| Crystal | Space group | System | Method | Remark | Result | measured |
|---|---|---|---|---|---|---|
| CaMg15Ge16AsN31 | P1 | no spin | r2SCAN | - | density 4.44 g/cm³; cohesive energy 4.44 eV/atom | - |
| In3AlN4 | Cm | (010) surface | the study of adsorption in HSE06 (starting from r2SCAN's structures) | at this coverage | adsorption energy of H by HSE06 -0.89 eV | - |
| CuInSeS | I2₁2₁2₁, #24 | - | the study of doping limits (r2SCAN, against HSE06's band edges) | - | n-type doping limit below the conduction-band bottom -0.23 eV; p-type doping limit above the valence-band top -0.15 eV; lower doping limit -0.23 eV | - |
| ZrFe₄P₁₂ | Im3̄, #204 | - | r2SCAN | - | computed band gap 0.0 eV | - |
| Li₂VF₆ | P2/m, #10 | - | r2SCAN+rVV10 | the magnetic order is undecided | net moment 0.1 μB/atom | - |
| Cu2MnGeSe4 | Pmn21 | - | r2SCAN | - | net moment 0.0 μB/atom | - |
| PaPt₅Al | P4/mmm, #123 | neutral Pt vacancy (V_Pt) | r2SCAN with the RPA's correction | - | energy of a vacancy of Pt with the RPA's correction 1.66 eV | - |
| Ba₂CaMoO₆ | I4/m, #87 | (001) facet, against: GaAs | band alignment (HSE06, as a correction to r2SCAN+rVV10) | from the mean of two faces 1.1 eV apart | limiting barrier from GaAs by HSE06 0.53 eV | - |
| NaCo3Ge4 | R-3m | - | r2SCAN | - | net moment 0.0 μB/atom | - |
| Cs2BaCaH6 | Fm-3m | - | an estimate of Ce³⁺'s light (PBEsol ΔSCF and a learned potential's force constants) | - | estimated Stokes shift of Ce³⁺ 0.63 eV; estimated width of each of Ce³⁺'s two emission bands at 300 K 436 meV | - |
| Cs₃Pt₂ | R3̄, #148 | - | r2SCAN+rVV10 | - | energy of formation 0.1 eV/atom | - |
| RbBa₂Ca₂H₉ | R3̄m, #166 | (011̄5) facet | r2SCAN+rVV10 | - | surface energy 0.5 J/m2 | - |
| CaHoTl₂ | P4/mmm, #123 | - | r2SCAN | - | volume 27 Å³/atom | - |
| Zn2Sn5P8 | P-42m | - | r2SCAN | - | net moment 0.0 μB/atom | - |
| Gd6Y6Mg3Al10Si6O48 | R-3 | - | r2SCAN | - | shear modulus 92 GPa; Young's modulus 233 GPa | - |
| KTi₄AsO₂Te₂ | P4/mmm, #123 | - | r2SCAN | - | density 5.01 g/cm³; energy above competing phases 43 meV/atom; cohesive energy 5.00 eV/atom; states at Fermi level 0.46 per eV per atom | - |
| Ni₅Zn₈ | I4̄3m, #217 | (310) facet, spin-restricted | r2SCAN | - | work function 4.4 eV | - |
| HgSiI₂ | Pmma, #51 | - | HSE06+D3 | - | volume 39 Å³/atom | - |
| ZnGa₅HfN₇ | C222, #21 | (170) facet | r2SCAN | may be polar | surface energy 2.0 J/m2 | - |
| TiSeS | P63mc | (11-20) surface | r2SCAN+rVV10 | - | surface energy 0.9 J/m2 | - |
| CaB₂O₄-I | - | - | PBEsol | - | volume 11 Å³/atom | volume 10.98 Å³/atom (diffraction) |
| Co₂Ni₂Pt₅ | P4/mmm, #123 | - | r2SCAN | - | bulk modulus 226 GPa | - |
| AgSc₁₅O₁₆(SeO₃)₈ | P1, #1 | - | r2SCAN | - | volume 13 Å³/atom | - |
| enargite-type Cu₃PS₄ | - | H interstitial defect (Hᵢ) | the study of a defect (r2SCAN+rVV10, against HSE06's band edges) | - | defect's formation energy in mid-gap, under the growth that favours it 1.80 eV; formation energy of interstitial H⁺ at the valence-band top 0.98 eV | - |
| Li₃GdI₆ | C2/m, #12 | - | r2SCAN+U ΔSCF, scaled to measurement | - | estimated energy of Ce³⁺'s lowest 4f-5d absorption 3.20 eV | - |
| MgAu₃ | I4/mmm, #139 | - | r2SCAN | - | bulk modulus 127 GPa | - |
| La₃Mg₃Ni₂Cu | P6̄2m, #189 | (303̄1) facet, spin-restricted | r2SCAN | - | surface energy 1.0 J/m2 | - |
| Rb₂SrB₃CN₂ | C2, #5 | - | PBEsol | - | volume 26 Å³/atom | - |
| CuCo₂O₃(OH) | P2₁/m, #11 | - | r2SCAN+U | - | mean surface energy of the equilibrium shape 1.05 J/m²; share of the equilibrium shape on its main form of face 47 %; flatness of the equilibrium shape 1.86; elongation of the equilibrium shape 1.01; sphericity of the equilibrium shape 0.80; formation energy of a 5 nm particle -1.039 eV per atom | - |
| Cs₂Y₂S₃ | R3̄m, #166 | - | r2SCAN+rVV10 | - | computed band gap 0.0 eV | - |
| alpha-NbPd₃ | - | - | r2SCAN | - | shear modulus 87 GPa; Young's modulus 229 GPa | - |
| BeSi₄O₉ | C2, #5 | - | HSE06 | - | least vertical distance from the electrons' band to the next, near its edge, in HSE06, up to 5 eV 1.51 eV | - |